{"formula": "LiGe2H3O5", "sg": "P1, No. 1", "xc": "r2SCAN", "remark": "doubtful: two programs disagree under PBEsol", "lattice constant b [Å]": 6.281}
{"formula": "ordered Cs0.5K0.5HS", "sg": "Pm, No. 6", "case": "biaxial ε∥ = +1%, (100) plane", "xc": "r2SCAN", "lattice constant b [Å]": 5.395, "lattice constant c [Å]": 7.078, "density [g/cm³]": 2.357, "mean distance to the nearest neighbour [Å]": 1.922, "shortest distance from S to its first shell of neighbours [Å]": 1.344, "longest distance from S to its first shell of neighbours [Å]": 1.345}
{"formula": "SiH3I", "sg": "Cmc2_1, No. 36", "case": "at p = 4 GPa", "xc": "HSE06+D3", "lattice constant b [Å]": 5.118, "lattice constant c [Å]": 9.288, "density [g/cm³]": 3.408, "mean distance to the nearest neighbour [Å]": 1.664, "mean distance from the I site to its 4 nearest neighbours [Å]": 2.698}
{"formula": "monoclinic hafnium molybdate", "sg": "C2/c, No. 15", "case": "biaxial ε∥ = +2%, (001) plane", "xc": "r2SCAN", "remark": "doubtful: two programs disagree under PBEsol", "lattice constant b [Å]": 8.038, "experimental value": "HfMo2O8 (C2/c): a = 11.414, b = 7.91, c = 7.439 Å (powder X-ray diffraction, on the paper's own axes)"}
{"formula": "Ir3WO8", "sg": "Immm", "xc": "r2SCAN", "remark": "doubtful", "lattice constant b [Å]": 6.394}
{"formula": "GaCl (gallium monochloride)", "sg": "Cmcm, No. 63", "case": "uniaxial strain ∥ [001]: +1.6%", "xc": "rVV10", "remark": "doubtful", "lattice constant b [Å]": 11.08}
{"formula": "Sb2SO6", "sg": "C2/c, No. 15", "xc": "r2SCAN", "remark": "doubtful: two programs disagree under PBEsol", "lattice constant b [Å]": 4.717, "lattice constant c [Å]": 8.862}
{"formula": "AuPtBa2", "sg": "Amm2, No. 38", "case": "at p = 6 GPa", "xc": "r2SCAN", "remark": "doubtful: two programs disagree under PBEsol", "lattice constant b [Å]": 4.249, "longest distance from Pt to its first shell of neighbours [Å]": 3.316}